First-principles data

Calculations on a (001)-oriented surface of B20 MnSi (P213, cubic) (6.8 Å thick layer) with PBEsol (remark: doubtful: it includes the strain energy of another functional's geometry) yield a surface energy of 2.5 J/m².
Calculations on a (11-20)-oriented surface of MoP (P-6m2, hexagonal) (11.2 Å thick layer) with PBE yield a work function of 4.5 eV.
With EAM (force field), we obtain for the (11-20) surface of CoAg (P-6m2) (9.3 Å film) a surface energy of 1.2 J/m².
Calculations on a slab model of the (100) surface of CoAl (approximately 8 Å thick, indexed in the ordered unit cell, with Si on the outermost Al sites) with PBE yield a work function of 4.5 eV.
With PBEsol, we obtain for AuCuSnBi (P3m1, trigonal) a density of states within about 0.2 eV of the Fermi level of 0.451 states/eV per atom.
Calculations on a (11-20)-oriented surface of CuPt-ordered In0.5Al0.5P (R3m, rhombohedral) (4.0 Å thick layer) with PBEsol (remark: doubtful: it includes the strain energy of another functional's geometry) yield a surface energy of 0.6 J/m².
Calculations on a (110)-oriented surface of zircon-type YVO4 (7.5 Å thick layer) with PBEsol yield an electron affinity of 4.8 eV.
With PBE+D3(BJ), we obtain for a (110)-oriented surface of CsKS (F-43m, cubic) (8.2 Å thick layer) an electron affinity of 1.6 eV.
Calculations on a (010)-oriented surface of TiVCo2Si2 (P21/m, monoclinic) (7.3 Å thick layer) with WC yield a work function of 4.4 eV.
Experiment gives Cu (Fm-3m) a = 3.61 Å (fcc, 298 K) and a density of 8.96 g/cm³ (cubic, 298 K). With PBE, we obtain for Cu (Fm-3m) a lattice constant a of 3.634 Å, a density of 8.792 g/cm³, a mean distance to the nearest neighbour of 2.570 Å and a shortest distance between two atoms of 2.570 Å.
With r2SCAN, we obtain for HfNbCN (R3m, rhombohedral) a lattice constant a of 3.185 Å and a lattice constant c of 15.73 Å.
Calculations on Fe2TaVO8 (Amm2, orthorhombic) with HSE06 yield a largest spin moment on one atom of 4.245 μB.
With PBEsol, we obtain for a (11-20)-oriented surface of GdY2N3 (P-3m1, trigonal) (6.9 Å thick layer) a mean distance to the nearest neighbour of 2.221 Å, a distance between the film's outermost nuclei of 5.085 Å and a shortest distance between two atoms of 2.207 Å.
Calculations on In4Ga2P3As3 (Cm, monoclinic) with PBEsol yield a volume of 25 Å³ per atom.
Calculations on a neutral O vacancy (V_O) in GeO (P4/nmm, tetragonal) (32 atoms per supercell) with HSE06@PBE yield a computed widest gap near the Fermi level of 0.674 eV and a computed gap between filled and empty levels of 0.674 eV.
With PBE+D3(BJ), we obtain for a freestanding sheet of hexagonal GaS (2L) a mean distance to the nearest neighbour of 2.343 Å, a height between the outermost atoms of 12.37 Å and a mean spacing of the layers of 7.739 Å.
With PBE, we obtain for a (110)-oriented surface of NbCo2Al (P4/mmm, tetragonal) (5.9 Å thick layer) a mean distance to the nearest neighbour of 2.515 Å, a distance between the film's outermost nuclei of 4.445 Å and a shortest distance between two atoms of 2.462 Å.
Calculations on HfSnGeSiO8 (C2, monoclinic) with LDA (remark: doubtful: it includes the strain energy of another functional's geometry) yield a formation energy of -2.5 eV per atom.
Calculations on a (010)-oriented surface of Ge2N2O (Cmc21, orthorhombic) (5.8 Å thick layer) with MACE-MPA-0 (machine-learned potential) yield a surface energy of 1.4 J/m².
Calculations on a (010)-oriented surface of ordered Ge0.5Si0.5O2 (Pc, monoclinic) (10.2 Å thick layer) with PBE+D3 (remark: doubtful: it includes the strain energy of another functional's geometry) yield a surface energy of 1.4 J/m².
With PBE+D3, we obtain for a (0001)-oriented surface of ilmenite-type ZnSnO3 (R-3, rhombohedral) (4.7 Å thick layer) (remark: doubtful: it includes the strain energy of another functional's geometry) a surface energy of 1.0 J/m².
Calculations on the (100) surface of FeB-type TiSi (Pnma) (12.9 Å film) with WC (remark: doubtful: it includes the strain energy of another functional's geometry) yield a surface energy of 2.7 J/m².
Calculations on the (11-20) surface of silver subfluoride (Ag2F) (P-3m1) (7.6 Å film) with r2SCAN+SOC yield a density of states within about 0.2 eV of the Fermi level of 0.114 states/eV per atom.
Calculations on a neutral Se-on-S antisite in Al4Se3S (P3m1) (32-atom cell, from the pure elements) with LDA (remark: doubtful: it includes the strain energy of another functional's geometry) yield a formation energy of 0.4 eV.
Experiment gives InP (phase not stated) an ionisation energy of 5.69 eV (photothreshold). With HSE06@PBE, we obtain for a (10-10)-oriented surface of wurtzite InP (7.1 Å thick layer) an ionization potential of 5.5 eV.
Calculations on a (001)-oriented surface of β-TaNO (10.1 Å thick layer) with PBE (remark: doubtful: it includes the strain energy of another functional's geometry) yield a surface energy of 1.5 J/m².
With vdW-DF-cx, we obtain for a (001)-oriented surface of GeSi2 (C2/m, monoclinic) (H-terminated 19.2 Å slab) an ionization potential of 4.5 eV.
With PBE, we obtain for In3BiAlSb3 (R3m, rhombohedral) a lattice constant a of 4.655 Å and a lattice constant c of 45.67 Å.
Calculations on orthorhombic PtSi with PBEsol yield a density of states within about 0.4 eV of the Fermi level of 0.240 states/eV per atom.
Calculations on a (010)-oriented surface of Bi3SbSe3Te3 (Cm, monoclinic) (8.5 Å thick layer) with PBEsol yield a mean distance to the nearest neighbour of 2.736 Å, a distance between the film's outermost nuclei of 9.829 Å and a shortest distance between two atoms of 2.551 Å.
Experiment gives Ir (Fm-3m) a Poisson's ratio of 0.26 (fcc, 298 K, annealed), a longitudinal speed of sound of 5.32 km/s (polycrystal), a transverse speed of sound of 3050 m/s (fcc) and a Debye temperature of 420 K (calorimetric, fit of specific heat). With LDA, we obtain for fcc Ir (Fm-3m, cubic) a Poisson's ratio (Hill average) of 0.246, a longitudinal speed of sound in a polycrystal of 5.478 km/s, a transverse speed of sound in a polycrystal of 3.178 km/s and an elastic Debye temperature of 437.1 K.
Calculations on half-Heusler TaRuSb with HSE06 yield a computed widest gap near the Fermi level of 1.308 eV and a computed gap between filled and empty levels of 1.308 eV.